- delafossite LaCuO2: B3LYP (remark: without LO-TO splitting) highest optical phonon frequency at Γ 628 1/cm [experiment: highest zone-centre phonon 652 cm⁻¹ (3-layer polytype, powder, Raman)]
- rhombohedral Bi2Se3 [R-3m]: revPBE+D3 G (polycrystalline average) 27.2 GPa, E (polycrystalline average) 67.6 GPa, ν (polycrystalline) 0.243, elastic constant C11 91.5 GPa, elastic constant C12 23.5 GPa, elastic constant C13 29.4 GPa [experiment: Bi2Se3 (R-3m): Young's modulus 58.6 GPa (film, polycrystalline, (00l)-textured, nanoindentation)]
- Cs2AgF4 [Cmce]: PBE0 magnetization M 0.14 Bohr magnetons per atom [experiment: saturation moment per atom 0.1286 μB (saturation magnetization)]
- perovskite KTaO3, on the r2SCAN structure: HLE17 calculated bandgap energy 2.31 eV [experiment: band gap 3.6 eV (perovskite)]
- R-phase BiFeO3: rev-vdW-DF2 G (polycrystalline average) 37.5 GPa, E (polycrystalline average) 101 GPa, ν (polycrystalline) 0.349, elastic constant C11 217 GPa, elastic constant C12 128 GPa, elastic constant C13 56.5 GPa [experiment: C11 215 GPa (by acoustic pump-probe spectroscopy, on a single crystal)]
- SrMgSnSe4 [Fdd2], on the r2SCAN+rVV10 structure: CAM-B3LYP calculated smallest valence-to-conduction band separation at the same k-point 5.43 eV
- cubic Sc2O3: r2SCAN elastic constant C33 288 GPa, elastic constant C44 92.5 GPa, elastic constant C66 92.5 GPa
- Zr-Co compound Zr2Co [I4/mcm, tetragonal]: PBE mean atomic volume 18.4 Å³ per atom [experiment: volume 18.62 Å³/atom (diffraction)]
- BaZnF4 (barium zinc fluoride) [Cmc2_1, orthorhombic]: r2SCAN+rVV10, Reuss's bound, as under hydrostatic pressure bulk modulus 58 GPa
- berthierite (FeSb2S4): r2SCAN mean atomic volume 22.4 Å³ per atom [experiment: volume 21.65 Å³/atom (diffraction)]
- Br1 In1 Sb2 Se4 [C2/m, monoclinic]: revPBE+D3 ΔH_f -0.43 eV atom⁻¹
- B2 RuAl: LDA mean atomic volume 12.9 Å³ per atom [experiment: volume 13.39 Å³/atom (diffraction)]
- CsCl-type YAg: SCAN ΔH_f -0.41 eV atom⁻¹ [experiment: formation enthalpy -53.6 kJ/mol]
- rock salt NaBr [Fm-3m, cubic]: BEEF-vdW mean atomic volume 27.6 Å³ per atom [experiment: volume 26.65 Å³/atom (305 K, diffraction)]
- YbTe (ytterbium telluride) [Fm-3m, cubic]: HSEsol ΔH_f -1.82 eV atom⁻¹
- Sr3Ga3TaSi2O14 [P321]: revPBE+D3 electronic part of the relative permittivity (ε_el) 3.42